DFT results

- MgY<sub>2</sub>ScN (space group P4/mmm, tetragonal): BLYP E<sub>f</sub> -0.9 eV per atom
- chalcopyrite magnesium silicon nitride (space group I-42d, tetragonal), under biaxial strain of +2% in the (001) plane: vdW-DF2 cell volume per atom 11 Å³ per atom
- TiCo<sub>4</sub>Ga (space group F-43m, cubic), using the LuCo<sub>4</sub>Ga cell parameters: DFT (PBEsol) (remark: doubtful; without LO-TO splitting) highest phonon wavenumber at q = 0 (without LO–TO splitting) 345 cm-1
- NaLi<sub>2</sub>Ac<sub>3</sub>Sb<sub>3</sub>H<sub>3</sub> (space group R3, rhombohedral): DFT (PBEsol) cell volume per atom 21 Å³ per atom
- Y<sub>3</sub>PdMg<sub>2</sub> (space group P4/mmm, tetragonal): DFT-LDA (remark: doubtful: it includes the strain energy of another functional's geometry) E<sub>f</sub> -0.3 eV per atom
- TaTiZnGa (space group I-4m2, tetragonal), using the ZrTiZnGa cell parameters: DFT-LDA DOS near E<sub>F</sub> (about ±0.2 eV) 0.594 states/eV per atom, mean magnitude of the group velocity on the Fermi surface 4.130 10⁵ m/s
- γ-titanium monoaluminide: r2SCAN meta-GGA (remark: without LO-TO splitting) highest phonon wavenumber at q = 0 (without LO–TO splitting) 315 cm-1
- Be<sub>2</sub>ZnSe<sub>3</sub> (space group Cc, monoclinic), under biaxial strain of +3.6% in the (001) plane: PET-OMat-S (machine-learned potential) cell volume per atom 20 Å³ per atom
- Y2CuAgC (space group P4/mmm): MACE-MPA-0 (machine-learned potential) elastic stiffness c44 26.23 GPa, Poisson's ratio (Voigt–Reuss–Hill average) 0.293, aggregate compressional wave velocity V<sub>P</sub> 4.458 km/s, polycrystalline transverse sound velocity 2.411 km/s, elastic Debye temperature θ<sub>D</sub> 298.9 K
- InAl<sub>2</sub>P<sub>2</sub>As (space group P3m1, trigonal), under biaxial strain of +3% in the (10-10) plane: PET-MAD-S 1.6 (machine-learned potential) cell volume per atom 24 Å³ per atom
- cesium hexabromotungstate(V) (space group R-3m, rhombohedral): HSE06 hybrid DFT (remark: doubtful: the average over energy may be far from the value at the Fermi level itself, and can even change the other way) DOS near E<sub>F</sub> (about ±0.2 eV) 0.644 states/eV per atom
- NbCo2Ni (space group P4/mmm): DFT (PBEsol) DOS near E<sub>F</sub> (about ±0.2 eV) 0.650 states/eV per atom, mean magnitude of the group velocity on the Fermi surface 2.458 10⁵ m/s, spin polarization P close to the Fermi level -52.71 %, G<sub>H</sub> 131.9 GPa, VRH Young's modulus 336.4 GPa, elastic stiffness c11 385.3 GPa
- SiGe<sub>7</sub> (space group P-4m2, tetragonal), uniaxial strain ∥ [110]: -1%: GFN1-xTB (tight binding) E<sub>strained</sub> − E<sub>unstrained</sub> 0.528 meV per atom, σ (uniaxial, tension positive) -0.701 GPa
- 2H-WSe2 (space group P63/mmc), -3% uniaxial strain along [0001], other dimensions held: rev-vdW-DF2 E<sub>strained</sub> − E<sub>unstrained</sub> 3.750 meV per atom, σ (uniaxial, tension positive) -2.018 GPa
- Cd<sub>5</sub>Se<sub>4</sub>Te (space group R3m, rhombohedral): Stillinger-Weber (force field) elastic stiffness c44 25.97 GPa, Poisson's ratio (Voigt–Reuss–Hill average) 0.268, aggregate compressional wave velocity V<sub>P</sub> 3.876 km/s, polycrystalline transverse sound velocity 2.183 km/s, elastic Debye temperature θ<sub>D</sub> 235.7 K
- MoWTe<sub>4</sub> (space group P-3m1, trigonal), superlattice period 2 + 2: r2SCAN+rVV10 calculated density 8.513 g/cm3, avg. NN distance r<sub>NN</sub> 2.722 Å, a-axis length 3.541 Å, lattice parameter c 28.40 Å, mean Mo–neighbor distance (6 nearest neighbors) 2.720 Å, mean W–neighbor distance (6 nearest neighbors) 2.723 Å
- TiMoS<sub>3</sub>Se (space group Cm, monoclinic): optB86b-vdW DOS near E<sub>F</sub> (about ±0.2 eV) 0.584 states/eV per atom
- Ta2Si (space group P63/mmc): rSCAN (remark: doubtful: it includes the strain energy of another functional's geometry) E<sub>f</sub> -0.2 eV per atom [experiment: Ta2Si (tetragonal, I4/mcm): formation enthalpy -126.4 kJ/mol, or -0.4367 eV/atom]
- LaCuC<sub>2</sub> (space group Cmcm, orthorhombic): r2SCAN meta-GGA calculated density 6.685 g/cm3, avg. NN distance r<sub>NN</sub> 1.898 Å, a-axis length 4.464 Å, length of lattice vector b 9.826 Å, lattice parameter c 5.130 Å, ⟨d⟩ from the Cu site to its 4 NNs 2.235 Å
- SrCd2P2 (space group P-3m1): HSE06 hybrid DFT theoretical E<sub>g</sub>^dir 1.388 eV [experiment: band gap 1.29 eV (a direct gap, at 298 K, by photoluminescence, on a powder)]
- Sc2AlInO6 (space group P21/c): r2SCAN+rVV10 theoretical band-gap energy 5.0 eV
- Cu<sub>2</sub>SiO<sub>3</sub> (space group Cmc2<sub>1</sub>, orthorhombic): r2SCAN meta-GGA (remark: doubtful; without LO-TO splitting) highest phonon wavenumber at q = 0 (without LO–TO splitting) 1174 cm-1
- MoNbCu<sub>3</sub>Al<sub>3</sub> (space group P4mm, tetragonal): DFT (PBEsol) cell volume per atom 14 Å³ per atom
- MoPd<sub>8</sub> (space group I4/mmm, tetragonal): rVV10 DOS near E<sub>F</sub> (about ±0.2 eV) 0.901 states/eV per atom